We ran DFT (r2SCAN) on AlLuO₃ in P2₁/m and found that its ΔHf is -3.5 eV per atom.
When Ti3Mo3C2N4 in P-3m1 is calculated with DFT (PBEsol), the ΔHf is -0.7 eV per atom.
Measurements on CaCO3 (R-3c) find a formation enthalpy of -1207.6 kJ/mol (298 K). We ran DFT (PBEsol) on calcite CaCO₃ and found that its ΔHf is -2.4 eV per atom.
When Cd₃ZnSSe₃ in Pm (+0.8% isotropic strain within the (001) plane) is calculated with DFT (PBE), the calculated VBM–CBM gap is 0.6 eV.
We ran DFT (r2SCAN) on Si₃C in R3m (at 15 GPa) and found that its mean density of states in a window of roughly ±0.2 eV centred on EF is 0.210 states/eV per atom and its mean magnitude of the group velocity on the Fermi surface is 9.225 10⁵ m/s.
When an isolated sheet of Sb₂Te₃ is calculated with DFT (r2SCAN) (remark: without LO-TO splitting), the top zone-centre optical mode is 175 1/cm.
We ran DFT (PBEsol) on Hg3STe2 in P-3m1 (on the lattice of Cd3STe2) and found that its mean density of states in a window of roughly ±0.2 eV centred on EF is 0.483 states/eV per atom.
We ran DFT (PBEsol) on CoPtPdZn in Pmm2 (remark: doubtful: it includes the strain energy of another functional's geometry) and found that its ΔHf is -0.2 eV per atom.
When Hg₂BeTe₃ in P3m1 is calculated with DFT (PBEsol), the average volume per atom is 30 Å³/atom.
When TaMoSe₄ in P6̄m2 (-1.2% isotropic strain within the (0001) plane) is calculated with rev-vdW-DF2, the cell parameter a is 3.337 angstrom, the unit-cell parameter c is 13.00 angstrom, the density ρ is 7.854 g/cm^3, the average nearest-neighbor distance is 2.565 angstrom, the shortest Se–neighbor distance in the first coordination shell is 2.546 angstrom and the longest Se–X distance (X = first-shell neighbor) is 2.584 angstrom.
When Cs2SnGeI6 (alloy, R3m) is measured, the band gap is 1.5 eV (film, optical absorption). When Cs₂SnGeI₆ in P4/m is calculated with DFT (PBEsol), the calculated minimum direct energy gap is 0.163 eV.
When LiBiSn₂O₆ in R3 (at 8 GPa) is calculated with DFT (PBE), the electron band mass is 0.91 m_0.
Measurements on Ge (Fd-3m) find a volume of 22.64 Å³/atom (298 K, diffraction). We ran DFT (r2SCAN) on diamond-cubic Ge in Fd-3m and found that its average volume per atom is 23 Å³/atom.
We ran DFT (PBEsol) on SnGeN₂ in Ima2 (+3% isotropic strain within the (010) plane) and found that its calculated VBM–CBM gap is 0.8 eV.
In experiments on In0.5Ga0.5N (alloy, wurtzite, P63mc), the band gap is 1.75 eV (film, 295 K, optical absorption). We ran GW (G₀W₀@PBE) on InGaN₂ in P3m1 (-0.5% uniaxial strain parallel to [112̄0]) and found that its calculated minimum direct energy gap is 0.860 eV.
When AlN (2H, P63mc) is measured, the band gap is 6.2 eV (direct). We ran DFT (PBE) on AlN in Fm-3m and found that its calculated VBM–CBM gap is 4.4 eV.